Simulation summary

According to DFT-PBEsol, a neutral Si-on-Ni antisite defect (Si_Ni) in CoNiSi4 (R-3m) (24-atom host supercell) has a mean outward shift of the defect site's first shell of neighbours of 0.095 Å and a largest shift of a host atom of 0.098 Å. According to DFT-PBEsol, a neutral Bi-site vacancy (V_Bi) (next to 2 Se and 4 Te) in Bi2Sb2Te5Se (P1) (30-site supercell, all Δμ = 0 relative to the elemental phases) (remark: doubtful: it includes the strain energy of another functional's geometry) has a formation energy of 2.59 eV. At the DFT-PBEsol level, HfTiO4 (I-4m2) shows a volume of 12.6 Å³ per atom. At the PET-OMat-S+D3(BJ) (machine-learned potential) level, a two-dimensional (2D) nanosheet of ordered Cd0.5Hg0.5Cl2 (C2/m) (2L) shows a cleavage energy of 0.20 J/m². Measurements on NaYbS2 (R-3m) find a band gap of 2.7 eV (optical absorption). According to HSE03, NaYbS2 (R-3m) (remark: 4f levels left out) has a calculated widest gap near the Fermi level of 3.068 eV and a calculated gap between filled and empty levels of 3.068 eV. According to DFT-PBE, the (100) surface of FeNiSi2 (P21) (8.9 Å film) (remark: doubtful) has a surface energy of 1.59 J/m². According to DFT-PBEsol, a Ga substitutional on S (Ga_S) in CsRbSCl6 (F-43m) (1 out of 4) has a lattice constant a of 9.995 Å, a mean distance from the doped site to its 6 nearest neighbours of 2.377 Å and a change in volume per atom of -0.442 %. At the revPBE level, the (110) surface of zinc-blende CdSe (F-43m) (6.6 Å film) (remark: doubtful: it includes the strain energy of another functional's geometry) shows a surface energy of 0.22 J/m². According to PBE+D3(BJ), TlGa3Ge4Te4 (P1) has a lattice constant a of 4.122 Å, a lattice constant b of 7.153 Å and a lattice constant c of 11.87 Å. At the MACE-MPA-0 (machine-learned potential) level, CoCu2 (Fm-3m) shows a shear modulus (Hill average) of 4.10 GPa, a Young's modulus (Hill average) of 12.11 GPa, an elastic constant C11 of 94.54 GPa, an elastic constant C12 of 84.82 GPa and an elastic constant C44 of 3.66 GPa. At the DFT-PBE level, a two-dimensional (2D) nanosheet of ordered GeS0.5Se0.5 (P21/m) (1-layer) shows a hole mass (harmonic mean over directions) of 0.295 m_e. According to DFT-PBEsol, a neutral Nb-on-Si antisite defect (Nb_Si) (site 1 of 2) in ScSi2NbO8 (I-4m2) (36-atom host supercell) has a calculated widest gap near the Fermi level of 2.792 eV and a calculated gap between filled and empty levels of 0.065 eV. At the DFT-PBEsol level, ordered Sn0.5Si0.5O2 (C2221) shows a formation energy of -2.11 eV per atom. According to DFT (LDA), a two-dimensional (2D) nanosheet of ordered InSe0.5S0.5 (P-3m1) (2L) has an electron affinity of 5.16 eV. At the AM05 level, CaMgF4 (P4/mmm) shows a volume of 11.8 Å³ per atom. According to WC, a (111) thin film of NiTi2 (~10 Å thick, outermost Ti replaced by Mo) has a work function of 4.58 eV. According to AM05, a P substitutional on B (P_B) in chromium monoboride (CrB) (Cmcm) (1 out of 12) (remark: doubtful: it includes the strain energy of another functional's geometry) has a substitution energy of 1.39 eV. At the DFT (LDA) level, a neutral Te-on-Sb antisite defect (Te_Sb) in YGe2SbTe5 (P3m1) (36-site supercell, all Δμ = 0 relative to the elemental phases) (remark: doubtful: it includes the strain energy of another functional's geometry) shows a formation energy of 1.07 eV. At the DFT-PBEsol level, a neutral Zn-site vacancy (V_Zn) (site 3 of 3) in ordered Cd0.4Zn0.6S (Cm) (30-atom host supercell) (remark: doubtful: the moment doesn't fit the electron count, so bands are partly filled on this k-mesh) shows a net spin moment of the cell of 0.862 μB and a largest spin moment on one atom of 0.080 μB. According to DFT-r2SCAN, a neutral Ag-site vacancy (V_Ag) (site 1 of 3) in Ag5CuSn2 (Pmm2) (32-site supercell, all Δμ = 0 relative to the elemental phases) (remark: doubtful: it includes the strain energy of another functional's geometry) has a formation energy of 0.16 eV. According to DFT-PBE, NbAs2 (I4/mmm) (remark: doubtful: it includes the strain energy of another functional's geometry) has a formation energy of -0.38 eV per atom. At the DFT (LDA) level, a Zn substitutional on Al (Zn_Al) (next to 6 Al and 6 Mg) in Mg3Al4 (C2/m) (3.12% Zn doping) (remark: doubtful: the cells may differ in a second way, such as a distortion that only some of them made, so their differences needn't come from the stated change) shows a density of states within about 0.4 eV of the Fermi level of 0.405 states/eV per atom. According to DFT-PBE, a Sb substitutional on Ge (Sb_Ge) in chalcopyrite CaGeN2 (1 out of 8) has a net spin moment of the cell of 0.926 μB and a largest spin moment on one atom of 0.149 μB. Experimentally, SiC (cubic, F-43m) has a smallest direct gap of 6.0 eV (300 K). At the DFT (LDA) level, 4H-SiC (P63mc) shows a calculated smallest direct gap of 3.387 eV.